DFT results

- KMgPCl6 [P312], +2.4% biaxial strain in the (10-10) plane: DFT-PBEsol static ε_r 19
- ordered Sn0.5Si0.5HfO4 [C2/m]: DFT-PBEsol (remark: doubtful: two programs disagree under PBEsol) static ε_r 24
- Na3HF2 [Immm], +1.6% uniaxial strain along [001]: DFT-r2SCAN static ε_r 6
- YSi2TaO8 [I-4]: DFT-PBEsol static ε_r 16
- ordered AlP0.6Sb0.4 [R3m]: DFT-PBEsol (remark: doubtful) static ε_r 12
- Ca3Ta2O8 [R-3m]: DFT-PBEsol static ε_r 36
- LaAuS2O [P21]: DFT-r2SCAN static ε_r 12
- Ag2InGaGeO6 [C2]: DFT-PBEsol (remark: doubtful) static ε_r 9
- AcInTe2 [P21/m]: DFT-r2SCAN static ε_r 27
- Cs2NaRhF6 [Fm-3m], +4.5% biaxial strain in the (001) plane: DFT-r2SCAN static ε_r 10
- AuNCO [R-3], at 4 GPa: DFT-r2SCAN static ε_r 7
- zinc-blende ZnTe, -1.6% uniaxial strain along [111]: DFT-PBEsol (remark: doubtful) static ε_r 11 [experiment: unstrained ZnTe (F-43m): static permittivity = 10.1]
- CsAg2RhF6 [R-3], +1.6% uniaxial strain along [11-20], other dimensions held: DFT-PBEsol static ε_r 7
- KNa2MgH5 [Immm]: r2SCAN+D4 static ε_r 9
- ordered Ba0.5Sr0.5O2 [Cmmm], +0.5% biaxial strain in the (100) plane: DFT-r2SCAN (remark: doubtful: two programs disagree under PBEsol) static ε_r 19
- CsNa2InCl6 [R3]: DFT-r2SCAN static ε_r 7
- BaSrI4 [R-3m]: DFT-r2SCAN static ε_r 9
- BeZn2SeTeS [Cm]: DFT-r2SCAN static ε_r 9
- LiCa2AgI6 [R3]: r2SCAN+D4 static ε_r 10
- H4SnNI3 [R3]: DFT-PBEsol (remark: doubtful: two programs disagree under PBEsol) static ε_r 19
- BeZn3Te4 [P-43m]: DFT-PBEsol static ε_r 11
- CdBe3SeTe3 [R3m], at 2 GPa: DFT-r2SCAN static ε_r 9
- OsSi4P4 [P1], -3% uniaxial strain along [010]: DFT-r2SCAN static ε_r 16
- ordered Cs1.25K0.75S0.5Se0.5 [Cm], -1.2% uniaxial strain along [100]: DFT-PBEsol static ε_r 7
- ordered In0.2Al0.8Sb [I-4], on the lattice of GaAl4Sb5: DFT-r2SCAN static ε_r 12
- BeOsGe [I4mm]: N12 static ε_r 37
- fergusonite lanthanum niobate [C2/c], +2.4% biaxial strain in the (001) plane, other dimensions held: DFT-r2SCAN static ε_r 19 [experiment: unstrained LaNbO4 (C2/c): static permittivity = 19.3 (powder, microwave dielectric measurement)]
- Cs2NaAlCl6 [Fm-3m]: DFT-PBEsol static ε_r 7